Fe2(OH)F5 (C2); r2SCAN+U; calculated direct band gap: 3.49 eV
Rb2TiSb2S6 (P-3); evGW0; calculated band gap E_g: 2.27 eV
LiZrSe2 (P-3m1); r2SCAN+rVV10; cell volume per atom: 19.9 Å³/atom
Ce4B7C9 (Pmm2); r2SCAN; heat of formation: -0.43 eV per atom
TlAlF4 (P4/mmm); r2SCAN+rVV10; shear modulus μ: 35 GPa; modulus of elasticity: 90.7 GPa
PdCl2 (P-3); r2SCAN+rVV10; heat of formation: -0.63 eV per atom [experimental value: PdCl2 (phase not stated): formation enthalpy -199 kJ/mol (298 K)]
CrRh (P63/mmc), u: 2.5, j: 0.7, kelvin: 600; PBEsol+DMFT at 600 K with U = 2.5 eV and J = 0.7 eV, paramagnetic; energy gap from paramagnetic DMFT: 0.0 eV; DFT+DMFT mass enhancement factor: 1.5; γ per formula unit (DMFT): 10.0 mJ/(mol K²); largest long-lived local moment along one axis in paramagnetic DMFT: 0.9 μ_B; largest DMFT instantaneous on-site magnetic moment (z component): 2.33 μ_B
NiCrO(AsO4) (C2/c); r2SCAN; largest atomic magnetic moment: 2.41 μ_B; magnetisation μ_0M: 0.13 T; ferromagnetic stabilization energy relative to the lowest competing magnetic order: -23 meV per magnetic atom
CsHgBrCl2 (I4/mcm); r2SCAN+rVV10; heat of formation: -1.39 eV per atom
vulcanite CuTe; r2SCAN+rVV10; cell volume per atom: 22.7 Å³/atom [experimental value: volume 21.37 Å³/atom (diffraction)]
A15 V3Si (Pm-3n), element: N; r2SCAN; mean binding energy of nitrogen atoms occupying interstitial voids: 2.10 eV per atom; ΔV/V_0 on N insertion: 13.7 %; decomposition energy after filling with nitrogen (negative if stable): 84 meV per atom
ThMgCd2 (Fm-3m); r2SCAN; heat of formation: -0.15 eV per atom
DyGa (Cmcm); PBE; cell volume per atom: 24.0 Å³/atom [experimental value: volume 24.02 Å³/atom (diffraction)]
P3H5F10 (P1); HSE06; calculated direct band gap: 8.77 eV
ZrRuH (P4/mmm); a learned potential, which relaxed it where DFT didn't; equilibrium volume predicted by a machine-learned interatomic potential: 12.23 Å³/atom; formation energy of the structure optimised solely with a machine-learnt potential: -0.446 eV per atom; energy above the hull after geometry optimization with a machine-learning force field alone: 96 meV per atom
Rb2SnO3 (Cmcm); G0W0 with the Bethe-Salpeter equation (from r2SCAN); calculated optical band gap (G0W0-BSE): 4.19 eV; G0W0-BSE energy of the first direct exciton: 4.19 eV; calculated electron–hole binding energy counted in the optical gap E_opt: 0.70 eV
KAu3S2 (P63/mmc); HSEsol; calculated band gap E_g: 1.76 eV
Tl3VO4 (Imm2); r2SCAN; density ρ: 7.69 g/cm^3; crystal binding energy relative to isolated atoms: 4.46 eV per atom
KInSe2 (R-3m), spin-unpolarized; r2SCAN+rVV10; cell volume per atom: 26.9 Å³/atom [experimental value: KInSe2 (C2/c): volume 31.17 Å³/atom (diffraction)]
Be3SiB2 (I-42d); r2SCAN+rVV10; magnetization M: 0.00 Bohr magnetons per atom
Na2ZrWN4 (I-4); G0W0 with the Bethe-Salpeter equation (from r2SCAN); G0W0-BSE energy of the first direct exciton: 3.49 eV; calculated electron–hole binding energy counted in the optical gap E_opt: 0.49 eV
TlAgHgO2 (C2/c), no spin; r2SCAN+rVV10; density ρ: 9.92 g/cm^3; crystal binding energy relative to isolated atoms: 2.85 eV per atom
BiMnO3 (C2/c); HSE06; heat of formation: -1.47 eV per atom
Y4Ga3 (P4/mmm), element: Li; r2SCAN; calculated E_g after Li filling: 0.00 eV
CsGdO2 (P63/mmc); PBE; heat of formation: -2.56 eV per atom
K4Na2Al2H11 (P4mm); r2SCAN; density ρ: 1.68 g/cm^3; crystal binding energy relative to isolated atoms: 2.33 eV per atom
LuRhAl (Pnma); r2SCAN; cell volume per atom: 18.1 Å³/atom
EuCo2As2 (I4/mmm); PBE; density ρ: 8.20 g/cm^3; decomposition energy ΔE_d (compound minus competing phases): -59 meV per atom; crystal binding energy relative to isolated atoms: 4.25 eV per atom; density of states at the Fermi level: 0.81 per eV per atom
Cs2SnI2Br4 (I4/mmm), gap: G0W0, wavelength: 450, thickness: 500; an independent-particle absorption spectrum (r2SCAN+rVV10, shifted to G0W0's gap); calculated absorption onset offset E_onset − E_g: 0.47 eV; real part of the complex refractive index at 450 nm: 2.03; birefringence at 450 nm: 0.129
RbAgMnF7 (P-31c); r2SCAN+U; density ρ: 4.57 g/cm^3; decomposition energy ΔE_d (compound minus competing phases): 68 meV per atom
ZnP2N4 (I-42d); HSE06; calculated band gap E_g: 5.09 eV
LaCeNi4As4 (P4/mmm); r2SCAN; cell volume per atom: 17.0 Å³/atom